First-principles data

compound	space group	case	functional	remark	result	experimental value
La2Cu2GeSn	P-6m2	-	r²SCAN	-	cell length a 4.435 angstrom; c lattice constant 8.330 angstrom; density ρ 6.977 g cm⁻³; ⟨d_NN⟩ 2.789 angstrom	-
Li2SrCaAs2	P-3m1	-	PET-MAD-S 1.6 (machine-learned potential)	-	volume per atom 22 Å³ per atom	-
BaCu2	P6/mmm	-	PBEsol	without LO-TO splitting	highest Γ-point phonon frequency 165 1/cm	-
HfTi2Fe2OsAl6	Cm	-	MACE-MPA-0 (machine-learned potential)	-	enthalpy of formation -0.3 eV/atom	-
KAlSiO4	I-4	-	HLE17	-	harmonic average of the effective mass of holes over crystal directions 2.858 m₀	-
Ca2Co3Cu	R-3m	-	r²SCAN	-	density ρ 5.534 g cm⁻³; ⟨d_NN⟩ 2.671 angstrom; cell length a 4.991 angstrom; c lattice constant 13.38 angstrom; average distance from the Cu site to its 12 nearest neighbors 2.799 angstrom	-
K2CaCl4	C2/m	(010) biaxial strain, ε = +1%	HSE06+BSE	-	binding energy of the lowest zero-momentum exciton 1.073 eV; optical gap (lowest bright exciton) 5.381 eV; 589 nm refractive index with excitonic contributions included 1.750	-
AlBNP	P3m1	-	r²SCAN	without LO-TO splitting	highest Γ-point phonon frequency 834 1/cm	-
Heusler TiCo2Al	Fm-3m	(001) biaxial strain, ε = +2.4%	BLYP	-	mean density of states in a window of roughly ±0.2 eV centred on E_F 0.470 states/eV per atom; Fermi velocity averaged over the Fermi surface 2.792 10⁵ m/s; DOS spin polarization near E_F 80.36 %; maximum spin magnetic moment on a single atom 0.619 μ_B; energy difference ΔE with respect to the unstrained lattice 11.35 meV atom⁻¹; average in-plane stress (tensile positive) 5.732 GPa	unstrained TiCo2Al (Fm-3m): ordered moment = 0.35 μB (for Co)
Pb2CdSe2Te	Cm	-	DD-RSH-CAM+SOC	-	theoretical bandgap energy 0.4 eV	-
HfSSe	P3m1	-	HSE06+D3(BJ)	-	theoretical smallest direct gap 1.860 eV	-
LuHAt2	P6_3/mmc	-	MVS	-	theoretical bandgap energy 3.4 eV	-